Calculated properties

1. Zn5SeS4 [I-4m2]: G0W0 with spin-orbit coupling computed band gap 3.36 eV
2. neptunium sesquicarbide [I-43d, no. 220]: DFT (r2SCAN) computed band gap 0.00 eV
3. lithium zirconium chloride [P-31m, no. 162]: DFT (r2SCAN) computed band gap 3.65 eV
4. Cu2MgSiSe2S2 [Pmn21]: DFT (r2SCAN) computed band gap 1.69 eV
5. ordered Hg0.2Cd0.8Se [R3m, no. 160]: HSE06+D3 computed band gap 1.02 eV
6. potassium hexafluoroosmate(V) [R-3, no. 148]: hybrid DFT (HSE06) computed band gap 3.81 eV
7. CaB2C2 [I4/mcm, no. 140]: GW (G0W0@r2SCAN) computed band gap 0.99 eV
8. SrCu2O3 [Cmmm, no. 65]: DFT (r2SCAN) computed band gap 1.02 eV
9. Mg(SCN)2 [C2/m]: hybrid DFT (HSE06) computed band gap 5.10 eV
10. Sb2SeCl [R-3m]: hybrid DFT (HSE06) computed band gap 0.21 eV
11. indium sulfide [Imm2, no. 44]: hybrid DFT (HSE06) computed band gap 1.88 eV [lab value: In2S3 (beta, tetragonal, I41/amd): band gap 2.0 eV (single crystal, optical absorption)]
12. In2AlAs3 [I-4m2, no. 119]: hybrid DFT (HSE06) computed band gap 1.13 eV
13. kesterite copper zinc germanium sulfide [I-4, no. 82]: HSE06+D3 computed band gap 2.16 eV [lab value: band gap 2.25 eV (single crystal, spectroscopic ellipsometry at room temperature)]
14. InAlSeS2 [Cc, no. 9]: hybrid DFT (HSE06) computed band gap 2.73 eV
15. HoPtGe2 [Immm, no. 71]: DFT (r2SCAN) (remark: 4f levels left out) computed band gap 0.00 eV
16. NbV2O7 [Pa-3, no. 205]: hybrid DFT (HSE06) computed band gap 0.20 eV
17. PaZrTc2 [Fm-3m]: DFT (r2SCAN) computed band gap 0.00 eV
18. SbSiTe3 [R-3, no. 148]: r2SCAN+D4 computed band gap 0.77 eV [lab value: band gap 0.6 eV (powder, optical absorption edge)]
19. potassium hexafluorogallate [Fm-3m, no. 225]: hybrid DFT (HSE06) computed band gap 8.41 eV
20. Na3HgF7 [Cm, no. 8]: hybrid DFT (HSE06) computed band gap 0.87 eV
21. rock-salt thulium nitride: hybrid DFT (HSE06) (remark: 4f levels left out) computed band gap 1.00 eV
22. Y3Ge4 [Cmcm]: DFT (r2SCAN) computed band gap 0.00 eV
23. InGeTe3 [R-3, no. 148]: hybrid DFT (HSE06) computed band gap 1.18 eV
24. RbCuHfSe3 [Cmcm, no. 63]: hybrid DFT (HSE06) computed band gap 1.16 eV [lab value: band gap 1.2 eV (powder, diffuse reflectance)]
25. RbCO2N5 [Cc]: DD-r2SCANH with spin-orbit coupling computed band gap 6.23 eV
26. pyrochlore calcium pyrotantalate: hybrid DFT (HSE06) computed band gap 3.85 eV
27. Cu2Ti3V(PO4)6 [P1]: r2SCANh computed band gap 0.28 eV
28. SrGa2Br6 [R3, no. 146]: hybrid DFT (HSE06) computed band gap 4.19 eV
29. BaCa2Y6O12 [P-6, no. 174]: DD-r2SCANH with spin-orbit coupling computed band gap 5.71 eV
30. arsenic pentasulfide [Pccn, no. 56]: hybrid DFT (HSE06) computed band gap 3.11 eV [lab value: As2S5 (amorphous): optical gap 2.2 eV (optical absorption edge)]
31. Cu2ZnSiTeSe3 [P1, no. 1]: hybrid DFT (HSE06) computed band gap 1.79 eV
32. YBiO4 [P4/nbm, no. 125]: DFT (r2SCAN) computed band gap 1.31 eV